Computed values

Task: estimate the hybrid DFT (HSE06) result for B<sub>Ga</sub> in In<sub>3</sub>GaP<sub>4</sub> (P-4m2, #115) (1/4 substitution).
Answer: calculated widest gap near the Fermi level 1.432 eV and calculated gap between filled and empty levels 1.432 eV
Experiment gives In0.75Ga0.25P (P63mc) a band gap of 1.6 eV (nanostructure, 10 K, photoluminescence assigned to band-to-band emission).

Q: What does hybrid DFT (HSE06) give for As<sub>Se</sub> (site 1 of 2) in CdSe (cadmium(II) selenide) (Pmmn, #59) (1/12 substitution)?
A: The calculated widest gap near the Fermi level is 1.191 eV and the calculated gap between filled and empty levels is 0.000 eV.
As measured, undoped CdSe (P63mc) has a band gap of 1.8 eV (295 K).

Q: What does vdW-DF-cx give for La<sub>Sc</sub> in hexagonal delafossite ScCuO<sub>2</sub> (1/8 substitution)?
A: The calculated widest gap near the Fermi level is 2.221 eV and the calculated gap between filled and empty levels is 2.221 eV.
In the lab, undoped ScCuO2 (phase not stated) shows a band gap of 3.5 eV.

Q: What does HSE06+D3(BJ) give for Sn<sub>Bi</sub> in Sr<sub>3</sub>Bi<sub>2</sub>Se<sub>6</sub> (R-3m, #166) (1/6 substitution) (remark: doubtful)?
A: The calculated widest gap near the Fermi level is 0.361 eV.

Q: What does DFT-PBEsol give for In<sub>3</sub>GaAl<sub>4</sub>As<sub>8</sub> (Cm, #8)?
A: The calculated widest gap near the Fermi level is 0.624 eV and the calculated gap between filled and empty levels is 0.624 eV.

Q: What does hybrid DFT (HSE06) give for H<sub>i</sub>[0] in Na<sub>5</sub>H<sub>4</sub>F (R-3m, #166) (30-atom host supercell)?
A: The calculated widest gap near the Fermi level is 3.078 eV, the calculated gap between filled and empty levels is 1.162 eV, the net spin moment of the cell is 1 μB and the largest spin moment on one atom is 0.048 μB.

Q: What does hybrid DFT (HSE06) give for As substituting for Se (next to 5 Cd and 1 Mg) in MgCd2Se3 (C2/m) (1 in 18)?
A: The calculated widest gap near the Fermi level is 0.504 eV and the calculated gap between filled and empty levels is 0.000 eV.

Q: What does hybrid DFT (HSE06) give for Cu<sub>6</sub>TaNbSe<sub>8</sub> (F-43m, #216)?
A: The calculated widest gap near the Fermi level is 2.373 eV and the calculated gap between filled and empty levels is 2.373 eV.